O3-TiNaS$_{2}$ [R-3m, No. 166] / PBEsol / atomic volume 17 Å^3/atom; vs experiment: volume 17.87 Å³/atom (diffraction)